Computed values

When TiFe2Al in P4/mmm is calculated with r²SCAN (remark: without LO-TO splitting), the highest zone-center phonon is 330 cm⁻¹.
When CsTlSnF6 in P312 is calculated with HSE06, the calculated band gap is 6.1 eV.
We ran PBEsol+DMFT on Y5NiSe4 in I4/m (+0.8% biaxial strain in the (001) plane) and found that its largest lasting moment of a d shell in the paramagnet is 0.044 μB, its largest instantaneous moment of a d shell is 1.029 μB and its mass enhancement of the quasiparticles is 1.020.
We ran r²SCAN on kesterite CZGS in I-4 (under uniaxial strain of -1% in the [110] direction) and found that its lattice constant a is 5.280 Å, its lattice constant c is 10.59 Å, its density is 4.428 g/cm³, its mean distance to the nearest neighbour is 2.269 Å, its shortest distance from Cu to its first shell of neighbours is 2.278 Å and its longest distance from Cu to its first shell of neighbours is 2.301 Å. In the lab, unstrained Cu2ZnGeS4 (I-4) shows a = 5.342, c = 10.51 Å (X-ray diffraction). In the lab, unstrained Cu2ZnGeS4 (tetragonal) shows a density of 4.3561 g/cm³ (from lattice parameters, X-ray).
We ran HISS on α-oxygen (at 1.5 gigapascals) and found that its calculated band gap is 5.1 eV.
We ran v2-sregTM on Hf5S2Se6Te2 in P3m1 (-1.2% biaxial strain in the (0001) plane) and found that its density of states within about 0.4 eV of the Fermi level is 0.200 states/eV per atom.
When BaZrN2 in R-3m is calculated with LDA, the mean Fermi velocity is 3.012 10⁵ m/s.
We ran r2SCAN+rVV10 on TiFeCoGe in F-43m and found that its magnetic moment is 0.3 μB per atom.
When Al5As4Sb in I-4 (under uniaxial strain of +1.5% in the [001] direction) is calculated with r²SCAN, the electron effective mass is 0.32 electron masses.
When MgMnSe2 in P-4m2 (biaxial ε_∥ = -1%, (001) plane) is calculated with PBEsol, the calculated band gap is 0.7 eV.
When MoP in P-6m2 (-1% biaxial strain in the (11-20) plane) is calculated with PBEsol, the density of states within about 0.2 eV of the Fermi level is 0.390 states/eV per atom, the mean Fermi velocity is 6.226 10⁵ m/s, the energy relative to the unstrained cell is 4.491 meV/atom and the mean in-plane stress, positive in tension is -4.936 GPa.
When Zr2CrN in P6_3/mmc is calculated with PBEsol (remark: not the ground state), the formation energy is -0.7 eV per atom.
We ran CAM-B3LYP on AgI3 in R-3m and found that its calculated band gap is 3.5 eV.
When IrCu12Ga3 in P4/mmm (in the unit cell of IrNi12Ga3) is calculated with r²SCAN, the calculated band gap is 0.0 eV.
When Rh2CoPb in I4/mmm is calculated with SevenNet-l3i5 (machine-learned potential), the volume is 16 Å³ per atom.
We ran HSE06 on MgCo4Zn3 in P4/mmm and found that its lowest optical phonon at the zone centre (negative if imaginary) is 99.12 cm⁻¹.
We ran HSEsol on TaNbPt in Fmmm and found that its density of states within about 0.2 eV of the Fermi level is 0.566 states/eV per atom.
We ran PBEsol on hexagonal lanthanum(III) oxide (under uniaxial strain of -2% in the [11-20] direction) and found that its static dielectric constant is 26. When unstrained La2O3 (P-3m1) is measured, the static permittivity is 30 (approximate).
When GeIn4STe6 in P-3m1 is calculated with rev-vdW-DF2, the formation energy is -0.2 eV per atom.
When ZrHf2S in Cmcm is calculated with optB88-vdW (remark: doubtful: it includes the strain energy of another functional's geometry), the formation energy is -0.8 eV per atom.
We ran LDA on AlB2-type zirconium boride (ε = +2% along [0001], all other strain components zero) and found that its density of states within about 0.2 eV of the Fermi level is 0.103 states/eV per atom, its energy relative to the unstrained cell is 5.225 meV/atom and its uniaxial stress, positive in tension is 8.987 GPa.
We ran LDA on V2CO in P6_3/mmc (shear strain of +3.6% between the [0001] and [1-100] directions) and found that its density of states within about 0.2 eV of the Fermi level is 0.631 states/eV per atom.
We ran r²SCAN on PbZn3S3Te in R3m and found that its hole mass (harmonic mean over directions) is 0.398 m_e.
When CdClI in P2_1/m (under uniaxial strain of +1.2% in the [001] direction) is calculated with HSE06+D3, the calculated smallest direct gap is 3.457 eV, the hole mass (harmonic mean over directions) is 0.715 m_e, the energy relative to the unstrained cell is 0.413 meV/atom and the uniaxial stress, positive in tension is 0.413 GPa.